Calculated properties

V2SnC MAX phase [P63/mmc] by r²SCAN → calculated band gap including spin-orbit coupling 0.00 eV
Zn8Ag2Ir [Immm, no. 71] by r²SCAN → calculated band gap including spin-orbit coupling 0.00 eV
Pd2AuTe6 [P-31m] by r²SCAN+rVV10 → calculated band gap including spin-orbit coupling 0.00 eV
Ge2SbTe4 [C2/m, no. 12] by r²SCAN+rVV10 → calculated band gap including spin-orbit coupling 0.00 eV
Sc2HfCo5B2 [P4/mbm] by r²SCAN → calculated band gap including spin-orbit coupling 0.00 eV
Ba3Sn2Sb4 [C2/m] by r²SCAN+rVV10 → calculated band gap including spin-orbit coupling 0.00 eV
AuRh2Y6 [Immm, no. 71] by r²SCAN → calculated band gap including spin-orbit coupling 0.00 eV
La3Te2S [C2/m] by HSE06 → calculated band gap including spin-orbit coupling 0.00 eV
GaAu3Ag4 [Immm, no. 71] by r²SCAN → calculated band gap including spin-orbit coupling 0.00 eV
YbCaC2Br [P-1, no. 2] by HSE06 → calculated band gap including spin-orbit coupling 0.00 eV
PtNi2MnN [P4/mmm, no. 123] by r²SCAN → calculated band gap including spin-orbit coupling 0.00 eV
NpCrK2Te4 [P2/m, no. 10] by r²SCAN+rVV10 → calculated band gap including spin-orbit coupling 0.00 eV
Zn3Au2La3 [Cmcm, no. 63] by r²SCAN → calculated band gap including spin-orbit coupling 0.00 eV
YIrGa5 [P4/mmm] by r²SCAN → calculated band gap including spin-orbit coupling 0.00 eV
Bi2Ca5Sb2 [Cmce, no. 64] by HSE06 → calculated band gap including spin-orbit coupling 0.00 eV
AgAu2Sb [Pmmm, no. 47] by HSE06 → calculated band gap including spin-orbit coupling 0.00 eV
Mo6SrTe8 [R-3, no. 148] by r²SCAN+rVV10 → calculated band gap including spin-orbit coupling 0.00 eV
Ba3Rh2HfO9 [P-3m1] by r²SCAN → calculated band gap including spin-orbit coupling 0.00 eV
RhCoTe4 [P2/m, no. 10] by HSE06 → calculated band gap including spin-orbit coupling 0.00 eV
CuCs4Sb2Cl12 layered double perovskite by HSE06 → calculated band gap including spin-orbit coupling 1.45 eV; vs experiment: band gap = 1.0 eV (monoclinic layered vacancy-ordered perovskite, UV-Vis spectroscopy)
BaPd4Bi2 [I4/mcm] by r²SCAN → calculated band gap including spin-orbit coupling 0.00 eV
CoIrGe [Pnma] by r²SCAN → calculated band gap including spin-orbit coupling 0.00 eV
LaPd2Sb2 [P4/nmm] by r²SCAN → calculated band gap including spin-orbit coupling 0.00 eV; vs experiment: band gap = 0 eV (a metal, no gap)
Cm4Si3S12 [R3c, no. 161] by r²SCAN → calculated band gap including spin-orbit coupling 2.30 eV